Simulation summary

- orthorhombic dicadmium stannate: HSE06 hybrid DFT calculated bandgap 2.09 eV
- WTaAgO$_6$ in R3, no. 146: r2SCAN, from the elastic constants compressional wave speed in the polycrystal 4.64 km/s, polycrystalline transverse sound velocity 1.81 km/s, elastic Debye temperature 241 K
- Sr2Ga3 in Cmcm, (010) surface: r2SCAN+rVV10 surface formation energy 0.49 J m-2
- orthorhombic triiron boride in Pnma, no. 62: r2SCAN meta-GGA volume 9.9 Å³ per atom
- dimagnesium plumbide in P$\bar{6}$2m, no. 189: r2SCAN, with independent particles imaginary part of the film's refractive index at 248 nm 2.59, thin-film refractive index (n) at λ = 248 nm 0.63
- In$_2$SbAs in P$\bar{4}$m2, no. 115: r2SCAN+rVV10 shear modulus 25 GPa, Young's modulus 64 GPa
- orthorhombic ZnGeN2 in Pna21: Boltzmann equation in r2SCAN wave-like tunneling fraction of the lattice thermal conductivity at 300 K from the Boltzmann transport equation with r2SCAN 0.32 %, lattice thermal conductivity anisotropy κ$_{max}$/κ$_{min}$ at 300 K (r2SCAN) 1.07, lattice thermal conductivity along the least conductive direction at 300 K (r2SCAN) 61.88 W m⁻¹ K⁻¹, average frequency-normalised phonon broadening at 300 K at the r2SCAN level 0.7 %, r2SCAN BTE lattice thermal conductivity at 300 K, averaged over x, y and z 63.95 W m⁻¹ K⁻¹
- spinel cobalt(II) chromite in Fd$\bar{3}$m, no. 227, temperature: 300: Boltzmann equation in PET-OMat, on a structure that the potential relaxed and DFT didn't (remark: without scattering by spins) κ$_{lat}$ along the b axis at 300 K from the phonon Boltzmann equation with a machine-learned potential 42.85 W m⁻¹ K⁻¹, c-axis κ$_{lat}$ at 300 K from Boltzmann transport with a machine-learned force field 42.85 W m⁻¹ K⁻¹
- ZrBa$_4$O$_6$ in R$\bar{3}$c, no. 167: r2SCAN meta-GGA crystal density 6.05 g cm⁻³, signed distance to the hull of all other phases (positive above) 53 meV per atom, atomization energy per atom 5.90 eV atom⁻¹
- Ti$_2$ZrCaO$_7$ in P$\bar{1}$, no. 2: r2SCAN+rVV10 volume 11.4 Å³ per atom
- PdIr$_2$Sc$_4$ in R$\bar{3}$m, no. 166: r2SCAN meta-GGA volume 18.9 Å³ per atom
- Sn$_3$LiSe$_4$ in I4/mmm, no. 139: r2SCAN+rVV10 heat of formation -0.63 eV atom⁻¹
- cadmium indium selenide in I$\bar{4}$2m, no. 121: AMSET without the carriers' screening of phonons (r2SCAN's bands fitted to HSE06's, with spin-orbit coupling) fraction of hole scattering due to polar phonons in the pure crystal at 600 K 93 %, p-type power factor anisotropy at 600 K (AMSET, best-axis peak over worst-axis value at the same doping) 1.3, p-type PF_max (AMSET, best axis, 600 K) 9.3 μW/(cm K²), AMSET-predicted p-type electrical conductivity at a carrier density of 10¹⁹ cm⁻³ and T = 600 K 15 S/cm, AMSET carrier mobility at a p-type doping level of 10¹⁹ cm⁻³ and T = 600 K 9 cm²/(V s)
- Be$_3$ZnTe$_4$ in P$\bar{4}$3m, no. 215: HSE06 hybrid DFT calculated minimum direct band gap 2.70 eV, calculated electronic band gap E$_g$ with SOC included 2.39 eV
- BeGeSbP in Cc: r2SCAN meta-GGA max. principal κ$_L$ (300 K, BTE, r2SCAN) 33.75 W m⁻¹ K⁻¹
- Mn$_2$HgCuO$_6$ in C2/m, no. 12: r2SCANh calculated minimum direct band gap 2.33 eV, calculated electronic band gap E$_g$ with SOC included 1.98 eV, crystal density 5.47 g cm⁻³, signed distance to the hull of all other phases (positive above) 32 meV per atom
- AlGeO$_3$ in P$\bar{3}$1m, no. 162: r2SCAN meta-GGA max. principal κ$_L$ (300 K, BTE, r2SCAN) 50.66 W m⁻¹ K⁻¹
- ZrPbO$_4$ in I4$_1$/a, no. 88: PBE0 heat of formation -2.14 eV atom⁻¹
- GaY$_3$S$_6$ in Cmc2$_1$, no. 36: r2SCAN with independent particles and HSE06's gap, at long wavelengths long-wavelength birefringence in the independent-particle approximation 0.053, independent-particle refractive index in the long-wavelength limit 2.42
- BaTe$_2$O$_6$ in Cmcm, no. 63: r2SCANh heat of formation -1.67 eV atom⁻¹
- Sc2GeTe4 in R-3m: r2SCAN+rVV10 crystal density 5.49 g cm⁻³, signed distance to the hull of all other phases (positive above) 76 meV per atom, atomization energy per atom 4.19 eV atom⁻¹
- CdLi$_2$SiTe$_4$ in I$\bar{4}$2m, no. 121: r2SCAN meta-GGA crystal density 4.51 g cm⁻³, signed distance to the hull of all other phases (positive above) 4 meV per atom, atomization energy per atom 2.87 eV atom⁻¹
- δ′-SrSiO3 in P21/c: r2SCAN meta-GGA lattice thermal conductivity along the a axis at 300 K from the Boltzmann transport equation with r2SCAN 2.36 W m⁻¹ K⁻¹, κ$_L$ along b at 300 K (r2SCAN, phonon BTE) 2.23 W m⁻¹ K⁻¹, κ$_L$,c(300 K) from DFT (r2SCAN) + phonon BTE 2.26 W m⁻¹ K⁻¹, phonon mean free path at 50% cumulative lattice thermal conductivity at 300 K (BTE, r2SCAN) 24.1 nm, r2SCAN-BTE orientationally averaged lattice thermal conductivity at 300 K in the isotopically pure limit 2.21 W m⁻¹ K⁻¹, Γ$_{4ph}$/Γ$_{total}$ of heat-carrying phonons at 300 K (r2SCAN, BTE) 12.0 %
- Y4ZnGa3 in Pmm2: r2SCAN meta-GGA heat of formation -0.65 eV atom⁻¹
- L12 trititanium aluminide in Pm$\bar{3}$m, no. 221: r2SCAN meta-GGA volume 16.6 Å³ per atom [experiment: Ti3Al (P63/mmc): volume = 16.72 Å³/atom (300 K, diffraction)]
- barium metavanadate in C222, no. 21: r2SCAN meta-GGA crystal density 3.92 g cm⁻³, signed distance to the hull of all other phases (positive above) -14 meV per atom, atomization energy per atom 6.00 eV atom⁻¹
- BiScO4 in P2/c: HSE06 hybrid DFT calculated minimum direct band gap 2.61 eV
- Sn$_2$InNa in P2$_1$2$_1$2$_1$, no. 19: an independent-particle absorption spectrum (r2SCAN, shifted to HSE06's gap) long-wavelength birefringence in the independent-particle approximation 0.147, polarization anisotropy of the absorption onset 0.22 eV, independent-particle refractive index in the long-wavelength limit 4.59, high-frequency dielectric constant ε$_∞$ in the independent-particle approximation 21.02, calculated absorption onset relative to the band gap 0.28 eV
- AlInCu$_2$Se$_4$ in I$\bar{4}$, no. 82: r2SCAN+rVV10 max. principal κ$_L$ (300 K, BTE, r2SCAN) 5.49 W m⁻¹ K⁻¹
- PbGa2O4 in Ama2: r2SCANh calculated minimum direct band gap 4.74 eV, calculated electronic band gap E$_g$ with SOC included 4.54 eV, crystal density 6.47 g cm⁻³, signed distance to the hull of all other phases (positive above) 2 meV per atom
- TlAgO2 in R-3m, temperature: 300: HSE06 hybrid DFT HSE06 κ$_{ph}$(300 K) along the crystallographic c axis from the Peierls–Boltzmann equation 11.60 W m⁻¹ K⁻¹
- Ti$_3$MgLa$_2$Ca$_2$O$_{12}$ in P1, no. 1: Boltzmann equation in r2SCAN wave-like tunneling fraction of the lattice thermal conductivity at 300 K from the Boltzmann transport equation with r2SCAN 37.21 %, κ$_L$ anisotropy (max/min) at 300 K from the r²SCAN phonon BTE 1.18, r2SCAN BTE phonon thermal conductivity κ$_{ph}$ in the direction of poorest heat conduction at 300 K 2.31 W m⁻¹ K⁻¹, r2SCAN Boltzmann-equation mean phonon linewidth relative to frequency at 300 K 3.94 %, orientationally averaged κ$_{lat}$ at 300 K from r2SCAN 2.48 W m⁻¹ K⁻¹